[DFT-PBEsol] triclinic ordered Si0.5Ge1.5N2O (No. 1): average high-frequency dielectric constant = 3.940, long-wavelength index of refraction (isotropic average) = 1.985
[DFT-PBEsol] orthorhombic Ag2SO2 (No. 43) (remark: doubtful: the cell and its end members may not have kept one structure): alloy formation enthalpy from the Fdd2 parent compounds Ag2O3 and Ag2S3 = 50.53 meV/atom
[DFT-PBEsol] tetragonal In2SnPb (No. 119), uniaxial strain ε = -1% along [010]: N(E) within ~0.2 eV of EF = 0.532 states/eV per atom
[DFT-HSE06] trigonal Cu2In3 (No. 164) (remark: without LO-TO splitting): maximum zone-center phonon frequency (no LO-TO splitting) = 166 cm-1
[DFT-PBEsol] rhombohedral Cd2Sc2O5 (No. 160): hole effective mass (harmonic mean over directions) = 0.858 m_0
[DFT-r2SCAN] RbK4CuO2S (P4/mmm): atomic volume = 27 Å³/atom
[DFT-r2SCAN] monoclinic Cu2CdGeSeTe3 (No. 8), biaxial ε∥ = +0.75%, (001) plane: lowest optical phonon frequency at Γ (imaginary shown as negative) = 44.91 cm-1
[DFT-PBEsol] cubic Co3Ni (No. 221): atomic volume = 10 Å³/atom
[PET-OMAD-S (machine-learned potential)] Ti2WPd3Ge3 (Amm2): atomic volume = 15 Å³/atom
[DFT-r2SCAN] orthorhombic CrB (No. 63): unit-cell parameter a = 2.904 Å, b = 7.794 Å, cell length c = 2.901 Å, density = 6.352 g/cc, nearest-neighbor distance averaged over all atoms = 1.958 Å, shortest B nearest-neighbour distance = 1.770 Å; vs lab value: a = 2.967, b = 7.853, c = 2.927 Å (polycrystal, X-ray diffraction, on the paper's own axes), density 6.11 g/cm³ (orthorhombic, theoretical density)
[MS-B86bl] C49 ZrSi2, uniaxial strain ε = -1.5% along [100]: N(E) within ~0.2 eV of EF = 0.224 states/eV per atom, E_strain = 2.437 meV/atom, longitudinal stress in uniaxial tension (+) or compression (−) = -3.053 GPa
[rVV10] trigonal TiWSSe3 (No. 156): elastic stiffness c33 = 50.69 GPa, elastic stiffness c44 = 15.96 GPa, Voigt-Reuss-Hill Poisson ratio ν_VRH = 0.235
[DFT-PBEsol] cubic Sr3PBr3 (No. 221), at the lattice parameters of Ca3PBr3 (remark: without LO-TO splitting): maximum zone-center phonon frequency (no LO-TO splitting) = 249 cm-1
[DFT-r2SCAN] wurtzite GaN (No. 186), biaxial ε∥ = +2%, (11-20) plane: atomic volume = 12 Å³/atom; vs lab value: unstrained GaN (P63mc): volume 11.52 Å³/atom (diffraction)
[TM] MgAl2O4 (Cmcm), +1% uniaxial strain along [001], other dimensions held: E_strain = 0.971 meV/atom, longitudinal stress in uniaxial tension (+) or compression (−) = 4.080 GPa
[HSE12] Hf2CuAl (Pmmm): theoretical Eg = 0.0 eV
[DFT-r2SCAN] tetragonal TiIrCoGe (No. 119): enthalpy of formation = -0.5 eV atom⁻¹
[DFT-HSE06] trigonal MgLaCo2P2 (No. 164): enthalpy of formation = -0.6 eV atom⁻¹
[PBEsol+SOC] trigonal TiTaSi3C5 (No. 156): N(E) within ~0.2 eV of EF = 0.389 states/eV per atom
[r2SCAN+rVV10] ScAlN2 (I41/amd), -4.5% biaxial strain in the (110) plane, other dimensions held: E_strain = 89.61 meV/atom, average in-plane normal stress (+ tensile, − compressive) = -35.04 GPa
[PET-MAD-S 1.6 (machine-learned potential)] tetragonal BaSe3 (No. 113), under 1.5 GPa: atomic volume = 28 Å³/atom; vs lab value: BaSe3 (P-421m) at ambient pressure: volume 28.15 Å³/atom (diffraction)
[DFT-r2SCAN] tetragonal ordered KNa0.5Li0.5S (No. 115): atomic volume = 24 Å³/atom
[DFT-r2SCAN] rhombohedral Hg7Se6Te (No. 160), under 0.5 GPa: atomic volume = 30 Å³/atom
[DFT-r2SCAN] tetragonal ordered Rb0.5K0.5HCl2 (No. 97) (remark: without LO-TO splitting): maximum zone-center phonon frequency (no LO-TO splitting) = 878 cm-1